Simulation summary

trigonal Cd2ZnTe3 (space group P3m1), ε_biax = +1% in the (0001) plane by PBEsol -> energy relative to the unstrained cell 1.518 meV/atom, mean in-plane stress, positive in tension 0.752 GPa
tetragonal PdCu2Al3 (space group P4/mmm) by PBEsol -> lowest optical phonon at the zone centre (negative if imaginary) 99.04 cm⁻¹
NiZnTe (space group P4/nmm) by r2SCAN -> density of states within about 0.2 eV of the Fermi level 0.201 states/eV per atom, Drude plasma energy (mean over directions) 1.891 eV, Drude plasma energy (in the basal plane) 1.869 eV, Drude plasma energy (along c) 1.933 eV, resistivity times mean free path, ρλ (mean over directions) 52.63 10⁻¹⁶ Ω m², resistivity times mean free path, ρλ (in the basal plane) 54.48 10⁻¹⁶ Ω m²
monoclinic RbNaZnO2 (space group C2/c) by optB88-vdW -> hole mass (harmonic mean over directions) 1.422 m_e
hexagonal MgO (space group P63/m) by PBEsol -> elastic constant C33 170.4 GPa, elastic constant C44 37.38 GPa, Poisson's ratio (Hill average) 0.340, longitudinal speed of sound in a polycrystal 7.781 km/s, transverse speed of sound in a polycrystal 3.834 km/s, elastic Debye temperature 527.9 K [measured: MgO (Fm-3m): longitudinal speed of sound 9.65 km/s (295 K, Voigt-Reuss-Hill average of measured elastic constants); MgO (periclase, Fm-3m): Debye temperature 946 K (single crystal); MgO (phase not stated): Poisson's ratio 0.18 (zero pressure); MgO (rock salt, Fm-3m): transverse speed of sound 6.046 km/s (298 K, Hill average of single-crystal elastic constants, ultrasonic pulse)]
rhombohedral Mo2O3 (space group R-3c) by r2SCAN -> volume 10.4 Å³/atom
hexagonal GeSn (space group P-6m2) by HSE06 -> calculated band gap 0.00 eV
trigonal LaHfNbO6 (space group P-31c) by r2SCAN -> formation energy -3.48 eV/atom